DFT results

We ran PET-OMat-S (machine-learned potential) on HfSiC2 in P63mc (on the lattice of TiSiC2) (remark: without LO-TO splitting) and found that its maximum zone-center phonon frequency (no LO-TO splitting) is 909 cm-1.
When hexagonal GaS (-2.25% biaxial strain in the (0001) plane) is calculated with DFT (LDA) (remark: without LO-TO splitting), the maximum zone-center phonon frequency (no LO-TO splitting) is 384 cm-1. When unstrained GaS (β, P63/mmc) is measured, the highest zone-centre phonon is 360.6 cm⁻¹ (single crystal, 298 K, A1g, highest Raman-active mode, Raman scattering).
When HfTiN2 in P-6m2, hexagonal is calculated with PET-OMAD-S (machine-learned potential) (remark: without LO-TO splitting), the maximum zone-center phonon frequency (no LO-TO splitting) is 681 cm-1.
We ran PBE+D3(BJ) on ZrSnS4 in P2/m, monoclinic (remark: without LO-TO splitting) and found that its maximum zone-center phonon frequency (no LO-TO splitting) is 329 cm-1.
We ran DFT (LDA) on MgPbSe2 in R3m, rhombohedral (remark: without LO-TO splitting) and found that its maximum zone-center phonon frequency (no LO-TO splitting) is 281 cm-1.
We ran DFT-PBE on W3AlC2 in P63/mmc, hexagonal (remark: without LO-TO splitting) and found that its maximum zone-center phonon frequency (no LO-TO splitting) is 640 cm-1.
We ran MACE-MPA-0+D3(BJ) (machine-learned potential) on ScInAl2O6 in R3, rhombohedral (remark: without LO-TO splitting) and found that its maximum zone-center phonon frequency (no LO-TO splitting) is 693 cm-1.
We ran PBE+D3(BJ) on PbSiN2 in P3m1, trigonal (remark: without LO-TO splitting) and found that its maximum zone-center phonon frequency (no LO-TO splitting) is 930 cm-1.
We ran GFN1-xTB (tight binding) on CoPtNi2Si4 in Pm, monoclinic (remark: doubtful: it relaxed to a cell whose proportions differ from the given one's by over 8%; without LO-TO splitting) and found that its maximum zone-center phonon frequency (no LO-TO splitting) is 356 cm-1.
When CdHgSSe in R3m, rhombohedral (-3% biaxial strain in the (0001) plane) is calculated with Stillinger-Weber (force field) (remark: without LO-TO splitting), the maximum zone-center phonon frequency (no LO-TO splitting) is 354 cm-1.
When SnGeSi4P8 in Pm, monoclinic is calculated with PET-OMAD-S (machine-learned potential) (remark: without LO-TO splitting), the maximum zone-center phonon frequency (no LO-TO splitting) is 531 cm-1.
When rocksalt InN in Fm-3m, cubic is calculated with DFT-PBEsol (remark: without LO-TO splitting), the maximum zone-center phonon frequency (no LO-TO splitting) is 277 cm-1. Measurements on InN (F-43m) find a highest zone-centre phonon of 457 cm⁻¹ (film, Raman scattering).
When Ti3Ta2VN6 in Amm2, orthorhombic is calculated with PET-OMat-S (machine-learned potential) (remark: without LO-TO splitting), the maximum zone-center phonon frequency (no LO-TO splitting) is 694 cm-1.
When anatase TiO2 in I41/amd is calculated with DFT-PBEsol (remark: without LO-TO splitting), the maximum zone-center phonon frequency (no LO-TO splitting) is 621 cm-1. Measurements on it find a highest zone-centre phonon of 639 cm⁻¹ (anatase, powder, Raman).
When Ga3PAs2 in Cm, monoclinic (+2% uniaxial strain along [010]) is calculated with GFN1-xTB (tight binding) (remark: without LO-TO splitting), the maximum zone-center phonon frequency (no LO-TO splitting) is 304 cm-1.
When rocksalt LaTe is calculated with PW91 (remark: without LO-TO splitting), the maximum zone-center phonon frequency (no LO-TO splitting) is 146 cm-1.
We ran SevenNet-0 (machine-learned potential) on InGaN2 in P3m1, trigonal (remark: without LO-TO splitting) and found that its maximum zone-center phonon frequency (no LO-TO splitting) is 600 cm-1.
We ran GFN1-xTB (tight binding) on Ge5Si7 in Pmm2, orthorhombic (remark: without LO-TO splitting) and found that its maximum zone-center phonon frequency (no LO-TO splitting) is 432 cm-1.
We ran vdW-DF2 on wurtzite GaN in P63mc (+1.5% biaxial strain in the (0001) plane, other dimensions held) (remark: without LO-TO splitting) and found that its maximum zone-center phonon frequency (no LO-TO splitting) is 601 cm-1. Measurements on unstrained GaN (P63mc) find a highest zone-centre phonon of 692 cm⁻¹ (300 K, inelastic x-ray scattering).
When 3C-GaP is calculated with PET-MAD-S 1.6 (machine-learned potential) (remark: without LO-TO splitting), the maximum zone-center phonon frequency (no LO-TO splitting) is 350 cm-1. In experiments on it, the highest zone-centre phonon is 365 cm⁻¹ (zincblende, quoted experimental phonon frequency).
When TaSi4C5 in R3m, rhombohedral is calculated with PET-OMat-S (machine-learned potential) (remark: without LO-TO splitting), the maximum zone-center phonon frequency (no LO-TO splitting) is 844 cm-1.
When Au3PTe4 in I-42m, tetragonal is calculated with PET-OMat-S (machine-learned potential) (remark: without LO-TO splitting), the maximum zone-center phonon frequency (no LO-TO splitting) is 219 cm-1.
We ran GFN1-xTB (tight binding) on SiGe in P63/mmc (-2.4% uniaxial strain along [11-20]) (remark: without LO-TO splitting) and found that its maximum zone-center phonon frequency (no LO-TO splitting) is 390 cm-1. When Si0.5Ge0.5 (diamond-type random alloy, Fd-3m) is measured, the highest zone-centre phonon is 490 cm⁻¹ (film, 300 K, Raman scattering).
When GaAlN2 in P3m1 is calculated with DFT (r2SCAN) (remark: without LO-TO splitting), the maximum zone-center phonon frequency (no LO-TO splitting) is 791 cm-1.
When KNbSe3 in R3m, rhombohedral is calculated with DFT (LDA) (remark: without LO-TO splitting), the maximum zone-center phonon frequency (no LO-TO splitting) is 253 cm-1.
When InGa5Al2As8 in Cm, monoclinic is calculated with PET-OMat-S+D3(BJ) (machine-learned potential) (remark: without LO-TO splitting), the maximum zone-center phonon frequency (no LO-TO splitting) is 366 cm-1.
When Co3Pt2Ni3 in P4mm, tetragonal is calculated with EAM (force field) (remark: without LO-TO splitting), the maximum zone-center phonon frequency (no LO-TO splitting) is 283 cm-1.
We ran DFT (r2SCAN) on HfMoN2 in P-6m2, hexagonal (-1% biaxial strain in the (0001) plane) (remark: without LO-TO splitting) and found that its maximum zone-center phonon frequency (no LO-TO splitting) is 514 cm-1.
We ran SevenNet-0 (machine-learned potential) on SrCaZr2O6 in P4/mmm (remark: without LO-TO splitting) and found that its maximum zone-center phonon frequency (no LO-TO splitting) is 793 cm-1.
We ran SevenNet-0 (machine-learned potential) on CdSnSeTe in Ima2, orthorhombic (remark: without LO-TO splitting) and found that its maximum zone-center phonon frequency (no LO-TO splitting) is 158 cm-1.
We ran PET-OMat-S (machine-learned potential) on MnFe2Ni9 in P4/mmm, tetragonal (remark: without LO-TO splitting) and found that its maximum zone-center phonon frequency (no LO-TO splitting) is 283 cm-1.
When Ga6As5Sb in Cm, monoclinic is calculated with PET-OMat-S (machine-learned potential) (remark: without LO-TO splitting), the maximum zone-center phonon frequency (no LO-TO splitting) is 252 cm-1.